{"formula": "ScPb2NbO6", "sg": "Amm2", "xc": "HSE06", "calculated band gap [eV]": 3.85, "experimental value": "ScPb2NbO6 (alloy, Pm-3m): band gap 3.2 eV (optical absorption edge)"}